{"compound": "Ti2RhNiAg2Al2", "space_group": "F222", "method": "r2SCAN", "crystal density [g/cm^3]": 7.227, "average distance from each atom to its closest neighbor [Å]": 2.556, "unit-cell parameter a [Å]": 8.611, "cell length b [Å]": 8.846, "cell length c [Å]": 12.72}
{"compound": "cubic Rh₃Pu", "space_group": "Pm-3m, No. 221", "system": "biaxially strained by +3% in the (110) plane", "method": "r2SCAN", "crystal density [g/cm^3]": 14.19, "average distance from each atom to its closest neighbor [Å]": 2.736, "minimum first-shell coordination distance d_min of Pu [Å]": 2.736, "d_max from Pu to its first coordination shell [Å]": 2.891, "strain perpendicular to the (110) plane [%]": -2.508}
{"compound": "Hf2TiSiC4", "space_group": "P3m1", "system": "P3m1 order with 10% unlike pairs", "method": "HSE06", "crystal density [g/cm^3]": 7.309, "average distance from each atom to its closest neighbor [Å]": 2.015, "unit-cell parameter a [Å]": 3.404, "cell length c [Å]": 21.77}
{"compound": "cubic MoKCsBr₆", "space_group": "F-43m, No. 216", "method": "PBEsol", "crystal density [g/cm^3]": 4.358, "average distance from each atom to its closest neighbor [Å]": 2.786, "unit-cell parameter a [Å]": 10.44, "Mo-site bond length averaged over the 6 nearest neighbours [Å]": 2.526}
{"compound": "cubic GaLuLa₆O", "space_group": "F-43m, No. 216", "method": "r2SCAN", "crystal density [g/cm^3]": 6.632, "average distance from each atom to its closest neighbor [Å]": 2.775, "unit-cell parameter a [Å]": 10.31, "mean first-shell distance at the La site [Å]": 2.526}
{"compound": "face-centered cubic rhodium", "system": "biaxially strained by -1% in the (110) plane", "method": "r2SCAN", "crystal density [g/cm^3]": 12.63, "average distance from each atom to its closest neighbor [Å]": 2.660, "minimum first-shell coordination distance d_min of Rh [Å]": 2.660, "d_max from Rh to its first coordination shell [Å]": 2.704, "strain perpendicular to the (110) plane [%]": 0.633, "observed": "unstrained Rh (Fm-3m): density 12.41 g/cm³ (at STP)"}
{"compound": "orthorhombic V₂MgO₅", "space_group": "Cmcm, No. 63", "method": "r2SCAN", "crystal density [g/cm^3]": 3.881, "average distance from each atom to its closest neighbor [Å]": 1.847, "unit-cell parameter a [Å]": 3.767, "cell length b [Å]": 9.466, "cell length c [Å]": 9.896, "V-site bond length averaged over the 5 nearest neighbours [Å]": 1.931, "observed": "a = 3.692 Å (X-ray diffraction, on the paper's own axes)"}
{"compound": "trigonal RuNaS₂", "space_group": "P-3m1, No. 164", "method": "r2SCAN", "crystal density [g/cm^3]": 4.403, "average distance from each atom to its closest neighbor [Å]": 2.516, "unit-cell parameter a [Å]": 3.610, "cell length c [Å]": 6.289, "Ru-site bond length averaged over the 6 nearest neighbours [Å]": 2.404}
{"compound": "orthorhombic CuCoCa₂O₄", "space_group": "Immm, No. 71", "system": "Immm ordered phase, 100% dissimilar pairs", "method": "r2SCAN", "crystal density [g/cm^3]": 4.505, "average distance from each atom to its closest neighbor [Å]": 1.997, "unit-cell parameter a [Å]": 6.295, "cell length b [Å]": 6.791, "cell length c [Å]": 9.195}
{"compound": "orthorhombic HMnOI", "space_group": "Cmc2₁, No. 36", "method": "r2SCAN", "crystal density [g/cm^3]": 4.868, "average distance from each atom to its closest neighbor [Å]": 1.775, "unit-cell parameter a [Å]": 3.767, "cell length b [Å]": 6.524, "cell length c [Å]": 11.04, "I-site bond length averaged over the 6 nearest neighbours [Å]": 2.928}
{"compound": "orthorhombic RhCu₃Y₂B₄C₂", "space_group": "C222, No. 21", "method": "r2SCAN", "crystal density [g/cm^3]": 6.384, "average distance from each atom to its closest neighbor [Å]": 1.886, "unit-cell parameter a [Å]": 5.052, "cell length b [Å]": 10.97, "cell length c [Å]": 5.056, "Cu-site bond length averaged over the 4 nearest neighbours [Å]": 2.206}
{"compound": "orthorhombic CuCo₅Nb₆", "space_group": "Immm, No. 71", "method": "PBEsol", "crystal density [g/cm^3]": 8.928, "average distance from each atom to its closest neighbor [Å]": 2.631, "unit-cell parameter a [Å]": 4.317, "cell length b [Å]": 6.085, "cell length c [Å]": 12.97, "mean first-shell distance at the Nb site [Å]": 2.724}
{"compound": "monoclinic C₁₂H₈AuN₅O₃", "space_group": "C2, No. 5", "method": "r2SCAN+D3(BJ)", "crystal density [g/cm^3]": 2.378, "average distance from each atom to its closest neighbor [Å]": 1.188, "unit-cell parameter a [Å]": 26.21, "cell length b [Å]": 7.001, "cell length c [Å]": 3.563, "conventional-cell β [°]": 93.76}
{"compound": "In3GaP2As2", "space_group": "Amm2", "method": "r2SCAN", "crystal density [g/cm^3]": 5.068, "average distance from each atom to its closest neighbor [Å]": 2.500, "unit-cell parameter a [Å]": 4.158, "cell length b [Å]": 8.350, "cell length c [Å]": 11.81, "As-site bond length averaged over the 4 nearest neighbours [Å]": 2.582}
{"compound": "Nb2GaCl6", "space_group": "C2/m", "method": "r2SCAN+rVV10", "crystal density [g/cm^3]": 3.727, "average distance from each atom to its closest neighbor [Å]": 2.551, "unit-cell parameter a [Å]": 12.68, "cell length b [Å]": 3.350, "cell length c [Å]": 10.56, "conventional-cell β [°]": 111.6}
{"compound": "cubic Ni₇Ta", "space_group": "Fm-3m, No. 225", "system": "under uniaxial strain of +1.5% in the [110] direction", "method": "PBEsol", "crystal density [g/cm^3]": 10.93, "average distance from each atom to its closest neighbor [Å]": 2.507, "minimum first-shell coordination distance d_min of Ni [Å]": 2.507, "d_max from Ni to its first coordination shell [Å]": 2.547, "mean transverse normal strain [%]": -0.468}